Computed values

r2SCAN+rVV10 gives tetragonal TaTe$_{4}$ (tantalum tetratelluride) (space group P4/mcc) a relative area of the {001} form in the equilibrium morphology of 0.0 %. r2SCAN meta-GGA predicts that the (11-20) surface of LaMgCu2 (space group P63/mmc) has a work function Φ of 3.29 eV. a Pourbaix diagram (r2SCAN, with tabulated energies of ions and oxides) predicts that triclinic Cu$_{3}$Nb$_{2}$O$_{8}$ (space group P-1) (pH: 7) has an energy above the Pourbaix hull at pH = 7 and E = 1.23 V of 0.03 eV per atom, an atomic fraction lost to dissolution or gas evolution at pH 7 and 1.23 V (excluding O and H) of 0.00 % and a volume of oxygen-bearing solid decomposition products relative to the original volume at 1.23 V and pH 7 of 1.0. DFT-LDA gives CaNi3 (space group R-3m) (remark: the magnetic order is undecided) a maximum atomic magnetic moment μ$_{max}$ of 0.26 μ_B, a magnetization of 0.00 T, a spin polarization ratio at the Fermi energy (absolute value) of 0.00 % and a ferromagnetic stabilization energy relative to the lowest competing magnetic order of -1 meV per magnetic atom. RPBE predicts that a (110) slab of orthorhombic Pd$_{2}$B (space group Pnnm) has a non-dissociative N$_{2}$ adsorption energy with the RPBE functional of -0.15 eV. r2SCAN, against HSE06's band edges gives Zn$_{i}$ in orthorhombic GaNb$_{3}$O$_{9}$ (space group Pmc2$_{1}$) a depth of the deepest CTL from the closest band edge of 0.41 eV. r2SCAN meta-GGA predicts that orthorhombic Sc$_{12}$Ni$_{5}$Pb (space group Immm) has a volumetric mass density of 4.84 g cm⁻³, an energy relative to competing phases of -17 meV atom⁻¹, a crystal binding energy relative to isolated atoms of 4.52 eV per atom and a N(E$_{F}$) of 0.89 per eV per atom. r2SCAN meta-GGA gives Er3AlN (space group Pm-3m) a volume per atom of 20.6 Å^3/atom. HSE06 with spin-orbit coupling where it matters, averaged at 300 K, over all directions gives orthorhombic Ba$_{2}$CdSe$_{3}$ (space group Pnma) a HSE06 mean hole effective mass m$_{h}$* of 0.91 m₀. r2SCAN meta-GGA gives CaCuGe2O6 (space group C2/c) a volumetric mass density of 4.79 g cm⁻³, an energy relative to competing phases of 49 meV atom⁻¹ and a crystal binding energy relative to isolated atoms of 5.01 eV per atom. r2SCAN meta-GGA predicts that Sc5Si6 (space group Cmmm) has a magnetic moment of 0.00 Bohr magnetons per atom. r2SCAN meta-GGA predicts that tetragonal Co$_{3}$Al$_{2}$Si (space group P4/mmm) has a formation energy from the elements of -0.52 eV per atom.